- fluorite CdF₂: DFT-LDA volume 12.4 Å³ per atom; vs lab value: volume 13.03 Å³/atom (diffraction)
- rhombohedral Y₆MoO₁₂ (R-3), +3% [11-20] uniaxial strain: r²SCAN volume 13.6 Å³ per atom
- ScInS2 (R-3m): r²SCAN volume 22.7 Å³ per atom
- trigonal LaCu₂InO₄ (P-3m1), +1.5% isotropic strain within the (0001) plane: HISS+SOC volume 16.1 Å³ per atom
- rhombohedral SnGeSc₂S₅ (R3m): rVV10 volume 23.2 Å³ per atom
- ringwoodite (Mg₂SiO₄), -1.2% isotropic strain within the (001) plane: r²SCAN volume 9.2 Å³ per atom; vs lab value: unstrained Mg2SiO4 (Fd-3m): volume 9.36 Å³/atom (diffraction)
- rhombohedral ZrSn₃S₈ (R-3m): PET-MAD-S 1.6 (machine-learned potential) volume 23.8 Å³ per atom
- trigonal Cd₆S₂Se₃Te (P3m1): PET-OMat-S (machine-learned potential) volume 29.6 Å³ per atom
- cubic AlAsO₄ (F-43m): B1WC volume 19.9 Å³ per atom; vs lab value: AlAsO4 (P3121): volume 13.66 Å³/atom (diffraction)
- rhombohedral SrPtCuZn (R3m), +0.8% [1-100] uniaxial strain: r²SCAN volume 21.5 Å³ per atom
- rhombohedral Ca₃La₂ (R-3m): HISS volume 42.8 Å³ per atom
- cubic TiAuZn₂ (Fm-3m): r²SCAN volume 15.1 Å³ per atom
- orthorhombic GaBN₂ (Pmc2₁): PET-MAD-S 1.6 (machine-learned potential) volume 8.3 Å³ per atom
- hexagonal Cr₂ZnB (P6₃/mmc): PET-OMat-S (machine-learned potential) volume 11.4 Å³ per atom
- rhombohedral BaMg₂Bi₂O₈ (R-3): r2SCAN+D3(BJ)-ATM volume 14.4 Å³ per atom
- Heusler ScPd₂In: PET-OMAD-S (machine-learned potential) volume 17.0 Å³ per atom
- Sc2CCl2 (R-3m): optB88-vdW volume 17.9 Å³ per atom
- rhombohedral CdZn₂In₂O₆ (R3m): SevenNet-0 (machine-learned potential) volume 14.0 Å³ per atom
- beta-Cu₂HgI₄, +1.5% [001] uniaxial strain: DFT-LDA volume 31.3 Å³ per atom; vs lab value: unstrained Cu2HgI4 (I-42m): volume 32.45 Å³/atom (diffraction)
- rhombohedral ordered Sn₀.₉Si₀.₁ (R3m): DFT-LDA volume 32.7 Å³ per atom
- orthorhombic TiCu₄Al (Cmmm): GGA-PBEsol volume 12.5 Å³ per atom
- cubic TiV₂Mo (Fm-3m): PET-OMAD-S (machine-learned potential) volume 14.2 Å³ per atom
- monoclinic Ag₂PbTiS₂Se₂ (C2): DFT-LDA volume 22.5 Å³ per atom
- orthorhombic V (Fddd): SevenNet-0 (machine-learned potential) (remark: doubtful: it relaxed to a cell whose proportions differ from the given one's by over 8%) volume 13.4 Å³ per atom; vs lab value: V (Im-3m): volume 13.88 Å³/atom (diffraction)
- tetragonal Ba₂MgAu (P4/mmm): r2SCAN+SOC volume 36.3 Å³ per atom
- tetragonal TiIrPt₂ (P4/mmm): HSEsol volume 14.3 Å³ per atom
- rhombohedral ordered In₀.₆Al₀.₄P₀.₈Sb₀.₂ (R3m), +3% isotropic strain within the (0001) plane: GGA-PBEsol volume 26.0 Å³ per atom
- cubic CdSe (F-43m): HSE volume 29.0 Å³ per atom; vs lab value: CdSe (P63mc): volume 28.05 Å³/atom (diffraction)
- CuAgZnGeS4 (I-4): r²SCAN volume 20.0 Å³ per atom
- orthorhombic SiO₂ (C222₁): non-SCC DFTB (tight binding) volume 13.9 Å³ per atom; vs lab value: volume 15.08 Å³/atom (diffraction)
- hexagonal MoP (P-6m2), +1.6% [1-100] uniaxial strain: OFR2 volume 14.4 Å³ per atom; vs lab value: unstrained MoP (P-6m2): volume 14.35 Å³/atom (diffraction)
- tetragonal LiNaMoO₄ (I-4): DFT-LDA volume 15.2 Å³ per atom